Simulation summary

- hafnium silicate (HfSiO4) [P63mc]: DFT (PBE) ΔH_f -3.0 eV per atom; vs experiment: HfSiO4 (hafnon (zircon structure), I41/amd): formation enthalpy -2050.6 kJ/mol (298 K, drop solution calorimetry)
- Ti2TaVO8 [P1]: DFT (r2SCAN) (remark: doubtful: it includes the strain energy of another functional's geometry) ΔH_f -3.1 eV per atom
- GeCSi6 [Pm]: PET-OMAD-S (machine-learned potential) ΔH_f 0.2 eV per atom
- iron selenide (FeSe) [P4/nmm]: DFT (PBE) (remark: doubtful: it includes the strain energy of another functional's geometry) ΔH_f -0.2 eV per atom; vs experiment: formation enthalpy -69 kJ/mol (298 K)
- ZrWO4 (zirconium tungsten oxide) [Pc]: DFT (PBE) ΔH_f -2.5 eV per atom
- MgGeO3 [C2/m]: SevenNet-l3i5+D3(BJ) (machine-learned potential) ΔH_f -2.1 eV per atom; vs experiment: MgGeO3 (phase not stated): formation enthalpy -1208.3 kJ/mol (298 K)
- Mg3Sn2SiN6 [P31m]: PW91 (remark: doubtful: it includes the strain energy of another functional's geometry) ΔH_f -0.5 eV per atom
- orthorhombic germanium monosulfide [Pnma]: rev-vdW-DF2 ΔH_f -0.4 eV per atom; vs experiment: formation enthalpy -69 kJ/mol (298 K)
- InAlS3 [R3c]: DFT (PBE) (remark: doubtful: it includes the strain energy of another functional's geometry) ΔH_f -0.8 eV per atom
- LiScS2 [R-3m]: optB88-vdW (remark: doubtful: it includes the strain energy of another functional's geometry) ΔH_f -2.1 eV per atom
- lanthanum titanium trioxide (LaTiO3) [R-3c]: DFT (PBE) (remark: doubtful: it includes the strain energy of another functional's geometry) ΔH_f -3.2 eV per atom
- MoWSi4 [Cmmm]: AM05 (remark: doubtful: it includes the strain energy of another functional's geometry) ΔH_f -0.6 eV per atom
- PtNi5 [C2/m]: SevenNet-l3i5 (machine-learned potential) ΔH_f 0.0 eV per atom
- MnSO4 [Cmcm]: rSCAN (remark: doubtful: it includes the strain energy of another functional's geometry) ΔH_f -1.7 eV per atom; vs experiment: formation enthalpy -1063 kJ/mol (orthorhombic, 298 K)
- monoclinic hafnium oxide: DFT (PBEsol) ΔH_f -3.7 eV per atom; vs experiment: formation enthalpy -1117.6 kJ/mol, or -3.861 eV/atom (monoclinic, 298 K, combustion calorimetry)
- ordered In0.5Ga0.5P0.5As0.5 [R3m]: PBE+D3 (remark: doubtful: it includes the strain energy of another functional's geometry) ΔH_f -0.3 eV per atom
- Pb4O2SeTe [P2/m]: DFT (PBE) ΔH_f -0.6 eV per atom
- Si4C3Sn [P3m1]: PET-MAD-S 1.6 (machine-learned potential) ΔH_f 0.3 eV per atom
- SnPtS2Se2 [Pm], 2D slab, 1 ML: rev-vdW-DF2 (remark: doubtful: it includes the strain energy of another functional's geometry) ΔH_f -0.3 eV per atom
- Mo-Al compound MoAl5 [P6322]: DFT (PBEsol) (remark: doubtful: it includes the strain energy of another functional's geometry) ΔH_f -0.2 eV per atom
- Cs2NaAlH6 (cesium sodium aluminum hydride) [Fm-3m]: DFT-LDA ΔH_f -0.3 eV per atom
- In12P6As3BiSb2 [P1]: revPBE (remark: doubtful: it includes the strain energy of another functional's geometry) ΔH_f -0.2 eV per atom
- ordered CdSnAs0.5P1.5 [C2]: DFT-LDA ΔH_f -0.1 eV per atom
- La3YAl4O12 (lanthanum yttrium aluminum oxide) [Im-3m]: SevenNet-0+D3(BJ) (machine-learned potential) ΔH_f -3.4 eV per atom
- FePTe3 [C2/m], sheet, 1 layer: PET-OMat-S (machine-learned potential) (remark: doubtful: it includes the strain energy of another functional's geometry) ΔH_f 0.0 eV per atom
- SnGe2SSe2 [P3m1]: r2SCAN+rVV10 (remark: doubtful: it includes the strain energy of another functional's geometry) ΔH_f -0.3 eV per atom
- ordered Hf0.5Ti0.5O2 [P21/c]: MACE-MPA-0+D3(BJ) (machine-learned potential) ΔH_f -3.5 eV per atom; vs experiment: HfTiO4 (orthorhombic alpha-PbO2 type, disordered, Pbcn): formation enthalpy -2034 kJ/mol (powder, 298 K, oxide-melt solution calorimetry with tabulated oxide enthalpies)
- ordered Ga0.5Al0.5As [P3m1]: DFT (PBEsol) (remark: doubtful: it includes the strain energy of another functional's geometry) ΔH_f -0.4 eV per atom
- Ga2AlAsSb2 [Cmc21]: PET-OMat-S+D3(BJ) (machine-learned potential) ΔH_f -0.1 eV per atom
- ordered Ga0.8Al0.2As [Cm]: DFT (PBE) ΔH_f -0.4 eV per atom
- Ca-La-Cd-Pb compound Ca3La3CdPb [R-3m]: DFT (PBE) (remark: doubtful: it includes the strain energy of another functional's geometry) ΔH_f -0.2 eV per atom
- PbGe2Si3C3Sn3 [Cm]: DFT (r2SCAN) ΔH_f 0.5 eV per atom